Calculated properties

Q: What does DFT-PBE give for the (001) surface of LaTaO4 (C2/m) (14.2 Å film)?
A: The surface energy is 0.9 J/m2.

Task: estimate the HSE06@PBE result for the (010) surface of InGaAlP3 (Cm) (4.0 Å film).
Answer: computed smallest direct gap 2.881 eV

Task: estimate the DFT-PBE result for a (010)-oriented film of iron ditelluride (thickness ~9 Å, S replacing the outermost Te atoms).
Answer: work function 4.9 eV

Q: What does rev-vdW-DF2 give for an atomically thin sheet of stannous oxide (Pmn21) (thickness 1 layer)?
A: The mean electron effective mass is 0.55 m_e.

Q: What does rVV10 give for a substitutional Nb atom (NbTa) in tantalum metal (Im-3m) (1 out of 32)?
A: The density of states within about 0.4 eV of the Fermi level is 1.241 states/eV per atom.

When Cs2SnCl6 (Fm-3m) is measured, the volume is 30.77 Å³/atom (diffraction).
Task: estimate the DFT-r2SCAN result for vacancy-ordered double perovskite cesium tin(IV) chloride (Fm-3m).
Answer: volume 32 Å³/atom

Task: estimate the DFT-PBEsol result for Cd2Zn2SnGeO8 (Pmm2).
Answer: mean electron effective mass 0.16 m_e

Q: What does DFT-PBE give for a (100) slab of yttrium niobate (P21) (5.1-Å-thick slab) (remark: doubtful: it includes the strain energy of another functional's geometry)?
A: The surface energy is 0.9 J/m2.

As measured, MoSSe (P3m1) has an optical gap of 1.78 eV (film, 1 layer, 0 K, photoluminescence of the neutral exciton).
Q: What does HSEsol give for MoSSe (P-6m2)?
A: The computed widest gap near the Fermi level is 0.975 eV and the computed gap between filled and empty levels is 0.975 eV.

Task: estimate the DFT-PBE result for a neutral Ba interstitial in BaHfAl4 (R3m) (under +1% of biaxial strain in the (111) plane, 24-atom cell).
Answer: largest shift of a host atom 1.717 Å

Q: What does DFT-PBEsol give for a Ge-on-Al substitution (GeAl) (8-fold site) in MnNi3Al4 (P4/mmm) (x_Ge = 12.5%)?
A: The lattice constant a is 2.816 Å, the lattice constant c is 12.08 Å, the mean distance from the doped site to its 8 nearest neighbours is 2.468 Å and the change in volume per atom is 0.308 %.

Measurements on KI (Fm-3m) find a volume of 43.78 Å³/atom (diffraction).
Q: What does DFT-PBEsol give for potassium iodide (Fm-3m)?
A: The volume is 43 Å³/atom.

Q: What does DFT-PBE give for the (110) surface of Ta2VC3 (I4/mmm) (6.5 Å film)?
A: The work function is 3.6 eV.

Task: estimate the TPSS result for a (100) slab of In2Ga3PAs4 (I-4m2) (6.1-Å-thick slab).
Answer: ionization energy 4.9 eV

Task: estimate the DFT-PBE result for Cu2InAlO4 (C2/m).
Answer: shear modulus (Hill average) 52.56 GPa, Young's modulus (Hill average) 140.0 GPa, Poisson's ratio (Hill average) 0.332, longitudinal speed of sound in a polycrystal 6.087 km/s and transverse speed of sound in a polycrystal 3.053 km/s

Q: What does DFT (LDA) give for HfRhGe (P-62m)?
A: The density of states within about 0.4 eV of the Fermi level is 0.593 states/eV per atom.